| formula | space group | functional | remark | result | expt. |
|---|---|---|---|---|---|
| Cs2 F6 La1 Tl1 | P2_1/c, monoclinic | DFT (r2SCAN) | - | shortest La–F bond length 2.33 angstrom; shortest Tl–F bond length 2.73 angstrom; shortest Cs–F bond length 2.99 angstrom | - |
| Al2 Cr1 W1 | P4mm, tetragonal | DFT (r2SCAN) | - | atomic volume 14.1 Å³ per atom | - |
| DyWB4 | Pbam | DFT (r2SCAN) | 4f levels left out | rate of change of the band gap with pressure -6.0 meV/GPa; theoretical dE_g/d ln V 1.40 eV; theoretical volume deformation potential of the minimum direct band gap 0.65 eV; modulus of hydrostatic compression 232 GPa | - |
| Cs1 Cu1 Np1 Po3 | Cmcm, orthorhombic | r2SCAN+rVV10 | - | N(E_F) with SOC 0.37 per eV per atom | - |
| C10H12Br4N2Pb | C2/m | hybrid DFT (HSE06) | - | theoretical band gap E_g 1.25 eV | - |
| C5H5AlBr3N | P21/c | r2SCAN+rVV10 | - | Al quadrupolar coupling magnitude 1.27 MHz; max. NQR freq. (Al) 0.349 MHz | - |
| LaRh3Ge2 | Imma | DFT (r2SCAN) | - | heat of formation -0.91 eV per atom | - |
| Ta2V3Rh | P63/mmc | DFT (r2SCAN) | - | V quadrupolar coupling magnitude 3.53 MHz; max. NQR freq. (V) 0.754 MHz; V_zz at the Rh nucleus -3.18 ×10²¹ V/m²; η_Q(Rh) 0.00 | - |
| K2 S6 Ti1 U1 | Cm, monoclinic | r2SCAN shifted to the HSE06 gap | - | index of refraction at 589 nm for light polarized 18° from the c-axis 2.02; refractive index along the b axis at 589 nm 2.61; refractive index at 589 nm in a direction 27° from the a axis 2.70 | - |
| Cu1 Hf1 Na1 S3 | P2_1/m, monoclinic | hybrid DFT (HSE06) | - | theoretical smallest direct gap 1.33 eV; theoretical band gap including spin-orbit coupling 1.30 eV; theoretical minimum direct band gap with spin-orbit coupling 1.33 eV | Cu1 Hf1 Na1 S3 (Pnma): band gap = 1.5 eV (powder, diffuse reflectance) |
| Ag1 C2 Li1 | P-6m2, hexagonal | DFT (r2SCAN) | - | 4d-projected electron count per Ag site in the occupied bands 9.7; normalized first moment of the occupied Ag 4d projected density of states about the VBM -3.00 eV; 2p-projected electron count per C site in the occupied bands 3.3; normalized first moment of the occupied C 2p projected density of states about the VBM -2.92 eV | - |
| Rb5O2Cl2 | C2/m | hybrid DFT (HSE06) | - | maximum absolute site-projected moment within O spheres 0.51 μ_B | - |
| Ba2CuAu6Ge | R-3m | DFT (r2SCAN) | - | average Bader charge of Ba 1.42 e; average Bader charge of Cu 0.25 e; average Bader charge of Au -0.60 e; average Bader charge of Ge 0.50 e | - |
| Al1 Hf1 Ni4 | F-43m, cubic | DFT (r2SCAN) | - | stiffness coefficient c11 277 GPa; stiffness coefficient c12 156 GPa; stiffness coefficient c44 97.8 GPa | - |
| titanium(II) telluride (TiTe) | P-6m2, hexagonal | DFT (r2SCAN) | - | V_zz at the Ti nucleus 0.32 ×10²¹ V/m²; η_Q(Ti) 0.00; Ti quadrupolar coupling magnitude 1.88 MHz; max. NQR freq. (Ti) 0.404 MHz; V_zz at the Te nucleus 0.97 ×10²¹ V/m²; η_Q(Te) 0.00 | - |
| RbAg2AsS4 | I222 | hybrid DFT (HSE06) | - | theoretical smallest direct gap 1.72 eV; theoretical band gap including spin-orbit coupling 1.65 eV | - |